Calculated properties

When Rb2AgTlF6 [Fm-3m] is calculated with PBEsol, the V/N is 18.3 Å^3/atom.
We ran SevenNet-0 (machine-learned potential) on Li4CaSb2 [R-3m] and found that its V/N is 22.0 Å^3/atom.
We ran GAM on Al2Cu3CoHf2 [P3m1] (+0.8% uniaxial strain along [11-20]) and found that its V/N is 15.2 Å^3/atom.
When CuCo2VZr2 [P1] is calculated with r2SCAN, the V/N is 14.5 Å^3/atom.
We ran r2SCAN on PtAgO2 [P2/m] and found that its V/N is 13.6 Å^3/atom.
When Ta2SrPb3O9 [P-3m1] is calculated with HSE06, the V/N is 15.7 Å^3/atom.
We ran PET-OMat-S (machine-learned potential) on Ga4Fe3Mn [R3] and found that its V/N is 13.5 Å^3/atom.
When ordered Hf0.5Ti0.5ZrO [P1] is calculated with r2SCAN, the V/N is 14.9 Å^3/atom.
When BeHg3S4 [P-43m] (at 1 GPa) is calculated with HSE06, the V/N is 22.2 Å^3/atom.
We ran SevenNet-0 (machine-learned potential) on MgSiAsP [P1] (P1 order with 58% unlike pairs) and found that its V/N is 22.6 Å^3/atom.
When boron triiodide [P6_3/m] (at 4 GPa) is calculated with rev-vdW-DF2, the V/N is 30.0 Å^3/atom. In experiments on BI3 (P63/m) at ambient pressure, the volume is 38.48 Å³/atom (diffraction).
When ordered GeS0.5Te0.5 [R3m] (-1.5% biaxial strain in the (0001) plane) is calculated with MACE-MPA-0 (machine-learned potential) (remark: doubtful: it relaxed to a cell whose proportions differ from the given one's by over 8%), the V/N is 24.8 Å^3/atom.
When Al4CoPt2 [P4/mmm] is calculated with PBEsol, the V/N is 14.7 Å^3/atom.
We ran LDA on zirconium tritelluride [P4/mmm] and found that its V/N is 27.0 Å^3/atom. Measurements on ZrTe3 (P21/m) find a volume of 28.95 Å³/atom (293 K, diffraction).
We ran SCAN on Pb4BiSbBr2 [P2/m] and found that its V/N is 33.6 Å^3/atom.
We ran vdW-DF2 on Pt2Nb3Hf3 [Pmm2] and found that its V/N is 19.7 Å^3/atom.